Simulation summary

sillenite-type Bi12TiO20 was studied in DFT-PBEsol, where its modulus of elasticity in shear (isotropic) equals 32.8 GPa, its Young's modulus of a randomly oriented polycrystal equals 83.3 GPa, its isotropic Poisson ratio ν equals 0.269, its elastic stiffness c11 equals 124 GPa, its elastic stiffness c12 equals 28.0 GPa and its elastic stiffness c13 equals 28.0 GPa. When it is measured, the C11 is 125 GPa (295 K) and the C12 is 26 GPa (295 K, piezoelectric resonance). hcp Mg (P63/mmc) was studied in DFT-HSE06, where its modulus of elasticity in shear (isotropic) equals 20.8 GPa, its Young's modulus of a randomly oriented polycrystal equals 52.7 GPa, its isotropic Poisson ratio ν equals 0.266, its elastic stiffness c11 equals 62.3 GPa, its elastic stiffness c12 equals 26.1 GPa and its elastic stiffness c13 equals 22.0 GPa. In experiments on it, the shear modulus is 17.3 GPa (single crystal, Hill average of measured single-crystal constants), the Young's modulus is 44.3 GPa (hcp, polycrystal), the Poisson's ratio is 0.291 (293 K, isotropic aggregate), the C11 is 59.4 GPa (single crystal, 298 K), the C12 is 25.7 GPa (hexagonal, single crystal, 298 K, adiabatic) and the C13 is 21.7 GPa (experimental value quoted from the AIP Handbook). Within rev-vdW-DF2, rock-salt hafnium mononitride is found to have a modulus of elasticity in shear (isotropic) of 159 GPa, a Young's modulus of a randomly oriented polycrystal of 402 GPa, an isotropic Poisson ratio ν of 0.263, an elastic stiffness c11 of 622 GPa, an elastic stiffness c12 of 114 GPa and an elastic stiffness c13 of 114 GPa. In experiments on it, the shear modulus is 141 GPa (isotropic average), the Young's modulus is 420 GPa (ceramic, 298 K, stoichiometric, porosity unknown), the Poisson's ratio is 0.25 (cubic), the C11 is 679 GPa (rock salt) and the C12 is 119 GPa (rock salt). ZnAl2O4 spinel (Fd-3m) was studied in LAK, where its modulus of elasticity in shear (isotropic) equals 111 GPa, its Young's modulus of a randomly oriented polycrystal equals 283 GPa, its isotropic Poisson ratio ν equals 0.276, its elastic stiffness c11 equals 305 GPa, its elastic stiffness c12 equals 163 GPa and its elastic stiffness c13 equals 163 GPa. Experimentally, it has a shear modulus of 95.1 GPa (gahnite, Voigt-Reuss-Hill average, Brillouin scattering), a Young's modulus of 242 GPa (spinel, ceramic, fully dense), a C11 of 295 GPa (spinel, single crystal, 298 K, Brillouin scattering) and a C12 of 163 GPa (spinel, single crystal, 298 K, Brillouin scattering). Within optB86b-vdW, Ba4Ru3O10 (Cmce) is found to have a modulus of elasticity in shear (isotropic) of 46.5 GPa, a Young's modulus of a randomly oriented polycrystal of 122 GPa, an isotropic Poisson ratio ν of 0.314, an elastic stiffness c11 of 180 GPa, an elastic stiffness c12 of 76.6 GPa and an elastic stiffness c13 of 71.3 GPa. Within DFT (LDA), Ti2AlN (P63/mmc) is found to have a modulus of elasticity in shear (isotropic) of 129 GPa, a Young's modulus of a randomly oriented polycrystal of 310 GPa, an isotropic Poisson ratio ν of 0.203, an elastic stiffness c11 of 343 GPa, an elastic stiffness c12 of 79.0 GPa and an elastic stiffness c13 of 103 GPa. Measurements on Ti2AlN (P63/mmc) find a shear modulus of 112 GPa (ultrasonic pulse echo), a Young's modulus of 277 GPa (ultrasonic pulse echo) and a Poisson's ratio of 0.18 (MAX phase, hexagonal). CeCu2Si2 (I4/mmm) was studied in AM05, where its modulus of elasticity in shear (isotropic) equals 81.6 GPa, its Young's modulus of a randomly oriented polycrystal equals 202 GPa, its isotropic Poisson ratio ν equals 0.239, its elastic stiffness c11 equals 232 GPa, its elastic stiffness c12 equals 58.7 GPa and its elastic stiffness c13 equals 93.4 GPa. niningerite (magnesium sulphide) was studied in r²SCANh, where its modulus of elasticity in shear (isotropic) equals 58.1 GPa, its Young's modulus of a randomly oriented polycrystal equals 140 GPa, its isotropic Poisson ratio ν equals 0.210, its elastic stiffness c11 equals 153 GPa, its elastic stiffness c12 equals 44.6 GPa and its elastic stiffness c13 equals 44.6 GPa. NiO (Fm-3m) was studied in DFT (LDA), where its modulus of elasticity in shear (isotropic) equals 76.0 GPa, its Young's modulus of a randomly oriented polycrystal equals 207 GPa, its isotropic Poisson ratio ν equals 0.363, its elastic stiffness c11 equals 430 GPa, its elastic stiffness c12 equals 163 GPa and its elastic stiffness c13 equals 163 GPa. When it is measured, the shear modulus is 90.77 GPa (single crystal, 298 K), the Young's modulus is 220 GPa (298 K, fully dense), the Poisson's ratio is 0.28 (single crystal, 298 K), the C11 is 334 GPa (read from graph) and the C12 is 125 GPa (NaCl-type, 296 K). rock-salt BaO (Fm-3m) was studied in DFT-HSE06, where its modulus of elasticity in shear (isotropic) equals 37.6 GPa, its Young's modulus of a randomly oriented polycrystal equals 96.7 GPa, its isotropic Poisson ratio ν equals 0.286, its elastic stiffness c11 equals 126 GPa, its elastic stiffness c12 equals 50.2 GPa and its elastic stiffness c13 equals 50.2 GPa. As measured, it has a shear modulus of 36 GPa (cubic, single crystal, 298 K, Hill average from single-crystal moduli), a Poisson's ratio of 0.282 (rock salt, 280 K, adiabatic, Hill average of single-crystal constants, ultrasonic pulse), a C11 of 126.14 GPa (rock salt, 298 K) and a C12 of 48.1 GPa (single crystal, 293 K, ultrasonic). Within r²SCAN+rVV10, AlB2-type tantalum diboride is found to have a modulus of elasticity in shear (isotropic) of 209 GPa, a Young's modulus of a randomly oriented polycrystal of 516 GPa, an isotropic Poisson ratio ν of 0.232, an elastic stiffness c11 of 631 GPa, an elastic stiffness c12 of 148 GPa and an elastic stiffness c13 of 220 GPa. Experiment gives it a shear modulus of 228 GPa (powder) and a Young's modulus of 551 GPa. Within AM05, hexagonal cadmium(II) sulfide is found to have a modulus of elasticity in shear (isotropic) of 18.6 GPa, a Young's modulus of a randomly oriented polycrystal of 50.3 GPa, an isotropic Poisson ratio ν of 0.356, an elastic stiffness c11 of 84.7 GPa, an elastic stiffness c12 of 48.5 GPa and an elastic stiffness c13 of 41.0 GPa. Measurements on CdS (P63mc) find a shear modulus of 15 GPa (hexagonal, polycrystal, 293 K), a Young's modulus of 41 GPa (polycrystal, 298 K), a Poisson's ratio of 0.38 (hexagonal, 293 K, polycrystal average from single-crystal data), a C11 of 90.7 GPa, a C12 of 58.1 GPa (hexagonal, single crystal) and a C13 of 46.38 GPa (quoted from Bolef et al.). zircon-type terbium orthophosphate was studied in DFT-PBE, where its modulus of elasticity in shear (isotropic) equals 58.8 GPa, its Young's modulus of a randomly oriented polycrystal equals 154 GPa, its isotropic Poisson ratio ν equals 0.309, its elastic stiffness c11 equals 243 GPa, its elastic stiffness c12 equals 26.6 GPa and its elastic stiffness c13 equals 91.9 GPa. Within vdW-DF2, 1T-vanadium diselenide (P-3m1) is found to have a modulus of elasticity in shear (isotropic) of 14.2 GPa, a Young's modulus of a randomly oriented polycrystal of 37.0 GPa, an isotropic Poisson ratio ν of 0.303, an elastic stiffness c11 of 83.5 GPa, an elastic stiffness c12 of 37.1 GPa and an elastic stiffness c13 of 13.2 GPa. Within DFT-PBE, triclinic CuWO4 (P-1) is found to have a modulus of elasticity in shear (isotropic) of 41.3 GPa, a Young's modulus of a randomly oriented polycrystal of 105 GPa, an isotropic Poisson ratio ν of 0.269, an elastic stiffness c11 of 140 GPa, an elastic stiffness c12 of 86.9 GPa and an elastic stiffness c13 of 81.0 GPa. Fe2TiO4 (Imma) was studied in vdW-DF3-opt2, where its modulus of elasticity in shear (isotropic) equals 44.8 GPa, its Young's modulus of a randomly oriented polycrystal equals 124 GPa and its isotropic Poisson ratio ν equals 0.379. Within LAK, monazite lanthanum orthophosphate is found to have a modulus of elasticity in shear (isotropic) of 51.4 GPa, a Young's modulus of a randomly oriented polycrystal of 134 GPa, an isotropic Poisson ratio ν of 0.306, an elastic stiffness c11 of 245 GPa, an elastic stiffness c12 of 74.5 GPa and an elastic stiffness c13 of 72.8 GPa. In the lab, it shows a shear modulus of 58 GPa (polycrystal), a Young's modulus of 151 GPa (polycrystal) and a Poisson's ratio of 0.28 (monazite). Within BLYP, GdPdBi (F-43m) is found to have a modulus of elasticity in shear (isotropic) of 28.2 GPa, a Young's modulus of a randomly oriented polycrystal of 73.7 GPa, an isotropic Poisson ratio ν of 0.307, an elastic stiffness c11 of 98.9 GPa, an elastic stiffness c12 of 46.1 GPa and an elastic stiffness c13 of 46.1 GPa. In experiments on GdPdBi (F-43m), the Young's modulus is 102 GPa (half-Heusler, polycrystal, PEM). Within PBE0, L12 FeNi3 (Pm-3m) is found to have a modulus of elasticity in shear (isotropic) of 101 GPa, a Young's modulus of a randomly oriented polycrystal of 257 GPa, an isotropic Poisson ratio ν of 0.269, an elastic stiffness c11 of 260 GPa, an elastic stiffness c12 of 149 GPa and an elastic stiffness c13 of 149 GPa. As measured, it has a C11 of 246 GPa (298 K) and a C12 of 148 GPa (298 K). α-aluminum oxide hydroxide was studied in r²SCAN+rVV10, where its modulus of elasticity in shear (isotropic) equals 124 GPa, its Young's modulus of a randomly oriented polycrystal equals 296 GPa, its isotropic Poisson ratio ν equals 0.192, its elastic stiffness c11 equals 355 GPa, its elastic stiffness c12 equals 95.9 GPa and its elastic stiffness c13 equals 76.9 GPa. Experiment gives AlO(OH) (Pnma) a shear modulus of 117.2 GPa (by Brillouin spectroscopy, on a single crystal). scheelite-type CaMoO4 (I41/a) was studied in rVV10, where its modulus of elasticity in shear (isotropic) equals 39.3 GPa, its Young's modulus of a randomly oriented polycrystal equals 102 GPa, its isotropic Poisson ratio ν equals 0.298, its elastic stiffness c11 equals 147 GPa, its elastic stiffness c12 equals 64.3 GPa and its elastic stiffness c13 equals 52.7 GPa. Measurements on CaMoO4 (I41/a) find a shear modulus of 40 GPa, a Young's modulus of 103 GPa, a Poisson's ratio of 0.29, a C11 of 144 GPa (powellite, single crystal, 298 K), a C12 of 66 GPa (tetragonal 4/m, single crystal) and a C13 of 44.6 GPa (single crystal). Within r²SCAN0, gray tin (tin) is found to have a modulus of elasticity in shear (isotropic) of 31.7 GPa, a Young's modulus of a randomly oriented polycrystal of 78.1 GPa, an isotropic Poisson ratio ν of 0.231, an elastic stiffness c11 of 78.1 GPa, an elastic stiffness c12 of 33.6 GPa and an elastic stiffness c13 of 33.6 GPa. Experiment gives it a C11 of 69 GPa (semiconducting form) and a C12 of 29.3 GPa (gray tin). Experiment gives Sn (I41/amd) a shear modulus of 17.2 GPa. Experiment gives Sn (tetragonal (white tin), I41/amd) a Young's modulus of 53 GPa. Experiment gives Sn (tetragonal, I41/amd) a Poisson's ratio of 0.33 (298 K). Within DFT (LDA), antifluorite lithia is found to have a modulus of elasticity in shear (isotropic) of 79.8 GPa, a Young's modulus of a randomly oriented polycrystal of 187 GPa, an isotropic Poisson ratio ν of 0.169, an elastic stiffness c11 of 230 GPa, an elastic stiffness c12 of 26.1 GPa and an elastic stiffness c13 of 26.1 GPa. In the lab, it shows a Young's modulus of 140 GPa (ceramic), a C11 of 202 GPa (300 K, inelastic neutron scattering) and a C12 of 21.5 GPa (300 K, inelastic neutron scattering). cubic Laves phase cerium dialuminide was studied in rev-vdW-DF2, where its modulus of elasticity in shear (isotropic) equals 48.6 GPa, its Young's modulus of a randomly oriented polycrystal equals 120 GPa, its isotropic Poisson ratio ν equals 0.231, its elastic stiffness c11 equals 158 GPa, its elastic stiffness c12 equals 31.8 GPa and its elastic stiffness c13 equals 31.8 GPa. As measured, CeAl2 (Fd-3m) has a Poisson's ratio of 0.168. Within RPBE, calcite-type zinc carbonate is found to have a modulus of elasticity in shear (isotropic) of 38.8 GPa, a Young's modulus of a randomly oriented polycrystal of 103 GPa, an isotropic Poisson ratio ν of 0.325, an elastic stiffness c11 of 191 GPa, an elastic stiffness c12 of 94.8 GPa and an elastic stiffness c13 of 53.9 GPa. rock-salt tantalum monocarbide (Fm-3m) was studied in BLYP, where its modulus of elasticity in shear (isotropic) equals 200 GPa, its Young's modulus of a randomly oriented polycrystal equals 490 GPa, its isotropic Poisson ratio ν equals 0.227, its elastic stiffness c11 equals 641 GPa, its elastic stiffness c12 equals 128 GPa and its elastic stiffness c13 equals 128 GPa. Experiment gives it a shear modulus of 216 GPa (room-temperature experiment of Brown et al. 1966), a Young's modulus of 560 GPa, a Poisson's ratio of 0.24 (experiment of Brown et al. 1966), a C11 of 550 GPa (B1, single crystal, neutron data) and a C12 of 150 GPa (B1, single crystal, neutron data). Within RPBE, gamma-tin(IV) nitride is found to have a modulus of elasticity in shear (isotropic) of 90.1 GPa, a Young's modulus of a randomly oriented polycrystal of 225 GPa, an isotropic Poisson ratio ν of 0.247, an elastic stiffness c11 of 227 GPa, an elastic stiffness c12 of 109 GPa and an elastic stiffness c13 of 109 GPa. As measured, it has a shear modulus of 64 GPa (γ, spinel, nanoindentation). fcc copper was studied in vdW-DF3-opt2, where its modulus of elasticity in shear (isotropic) equals 52.8 GPa, its Young's modulus of a randomly oriented polycrystal equals 142 GPa, its isotropic Poisson ratio ν equals 0.342, its elastic stiffness c11 equals 187 GPa, its elastic stiffness c12 equals 131 GPa and its elastic stiffness c13 equals 131 GPa. Experiment gives it a shear modulus of 46 GPa (298 K, annealed), a Young's modulus of 125 GPa (fcc, 298 K), a Poisson's ratio of 0.343 (rolled), a C11 of 166.1 GPa (fcc, single crystal, 298 K, adiabatic) and a C12 of 121 GPa (single crystal, 300 K). Within DFT-r2SCAN, fluorite cadmium(II) fluoride (Fm-3m) is found to have a modulus of elasticity in shear (isotropic) of 34.5 GPa, a Young's modulus of a randomly oriented polycrystal of 94.0 GPa, an isotropic Poisson ratio ν of 0.361, an elastic stiffness c11 of 191 GPa, an elastic stiffness c12 of 74.2 GPa and an elastic stiffness c13 of 74.2 GPa. Experiment gives CdF2 (Fm-3m) a shear modulus of 33.01 GPa (fluorite, 295 K, Hill average of single-crystal constants, ultrasonic pulse), a Poisson's ratio of 0.358 (fluorite, 295 K, Hill average of single-crystal constants, ultrasonic pulse), a C11 of 184 GPa (fluorite, single crystal, 295 K) and a C12 of 67 GPa (cubic). Within DFT-r2SCAN, rhombohedral Bi (R-3m) is found to have a modulus of elasticity in shear (isotropic) of 14.5 GPa, a Young's modulus of a randomly oriented polycrystal of 37.3 GPa, an isotropic Poisson ratio ν of 0.289, an elastic stiffness c11 of 74.2 GPa, an elastic stiffness c12 of 24.2 GPa and an elastic stiffness c13 of 19.5 GPa. Measurements on it find a shear modulus of 12.7 GPa, a Young's modulus of 31.7 GPa (in tension), a Poisson's ratio of 0.33 (293 K, isotropic solid), a C11 of 63.5 GPa (301 K), a C12 of 24.5 GPa (α-As type) and a C13 of 24.5 GPa (trigonal, single crystal, 293 K, ultrasonic). tetragonal TlInSe2 (I4/mcm) was studied in DFT-PBEsol, where its modulus of elasticity in shear (isotropic) equals 14.9 GPa, its Young's modulus of a randomly oriented polycrystal equals 38.4 GPa, its isotropic Poisson ratio ν equals 0.287, its elastic stiffness c11 equals 46.3 GPa, its elastic stiffness c12 equals 18.0 GPa and its elastic stiffness c13 equals 17.5 GPa. In the lab, it shows a C11 of 42.11 GPa (single crystal, ultrasonic pulse-echo overlap), a C12 of 12.59 GPa (single crystal, ultrasonic pulse-echo overlap) and a C13 of 8.93 GPa (single crystal, ultrasonic pulse-echo overlap). Within rev-vdW-DF2, beta-gallia is found to have a modulus of elasticity in shear (isotropic) of 70.6 GPa, a Young's modulus of a randomly oriented polycrystal of 185 GPa, an isotropic Poisson ratio ν of 0.309, an elastic stiffness c11 of 214 GPa, an elastic stiffness c12 of 111 GPa and an elastic stiffness c13 of 122 GPa. Experimentally, Ga2O3 (C2/m) has a shear modulus of 79.9 GPa (single crystal, resonant ultrasound spectroscopy), a Young's modulus of 228 GPa (β, single crystal) and a Poisson's ratio of 0.295 (β, single crystal).